Calculated properties

Crystal & Symmetry & Case & Functional & Remark & Result & experiment \\
\hline
rhombohedral Nb$_{2}$Cr$_{3}$Al & R$\bar{3}$m & - & TM & - & density of electronic states g(E) within roughly 0.4 eV on either side of the Fermi level 0.644 states/eV per atom & - \\
tetragonal AuGeAs$_{2}$ & I$\bar{4}$2d & Au-site Cu (Cu$_\text{Au}$), 1 in every 8 substituted & PBEsol & - & density of electronic states g(E) within roughly 0.4 eV on either side of the Fermi level 0.411 states/eV per atom & - \\
FrAgS & Cmcm & (010) surface, 13.7 Å film & PBEsol & - & valence band maximum below the vacuum level 3.5 eV & - \\
tetragonal LaYAu$_{4}$ & P4/mmm & (1 0 1) surface plane, 10.4 Å slab & r²SCAN+rVV10 & - & work function 4.3 eV & - \\
tetragonal RuCo$_{2}$Ni$_{3}$Al$_{6}$ & I4mm & neutral vacancy on the Ni sublattice (V$_\text{Ni}$) (site 2 of 3), 24-atom supercell & GAM & - & density of electronic states g(E) within roughly 0.4 eV on either side of the Fermi level 0.481 states/eV per atom; degree of spin polarisation around E$_{F}$ -8.08 %; total spin moment m$_{s}$ of the cell 3.514 Bohr magnetons; maximum atom-resolved spin moment 0.890 Bohr magnetons & - \\
Mg2Fe3P & R-3m & - & PBEsol & not the ground state & density of electronic states g(E) within roughly 0.4 eV on either side of the Fermi level 0.777 states/eV per atom; degree of spin polarisation around E$_{F}$ -34.84 %; VRH shear modulus G 88.24 GPa; Young's modulus E in the Hill approximation 218.8 GPa; C11 262.0 GPa; C12 76.71 GPa & - \\
Na2ThF6 & P321 & (10-10) surface, 5.2 Å film & PBEsol & - & calculated E$_{gap}$ 6.3 eV & - \\
orthorhombic BaPd$_{4}$B & Pnma & (0 0 1) surface plane, 6.0 Å slab & PBEsol & - & γ$_{surf}$ 1.1 J m⁻² & - \\
HfPt9Zn2 & P4/mmm & neutral B interstitial, 24-atom cell, from the pure elements & MS-PBEl & doubtful: it includes the strain energy of another functional's geometry & defect formation energy -0.3 eV & - \\
hexagonal Mn$_{2}$AsSb & P$\bar{6}$m2 & - & r2SCAN & - & lattice parameter a 3.925 Å; lattice constant c 5.900 Å; crystallographic density D$_{x}$ 6.467 g/cm^3; mean distance to the closest neighbouring atom 2.681 Å; shortest interatomic distance 2.656 Å & - \\
D019 WIr$_{3}$ & P6$_{3}$/mmc & - & r2SCAN & - & volume per atom 14 A^3/atom & volume 14.35 Å³/atom (diffraction) \\
tetragonal MgYPt$_{2}$ & P4/mmm & - & HSE12+SOC & - & density of electronic states g(E) within roughly 0.2 eV on either side of the Fermi level 0.189 states/eV per atom & - \\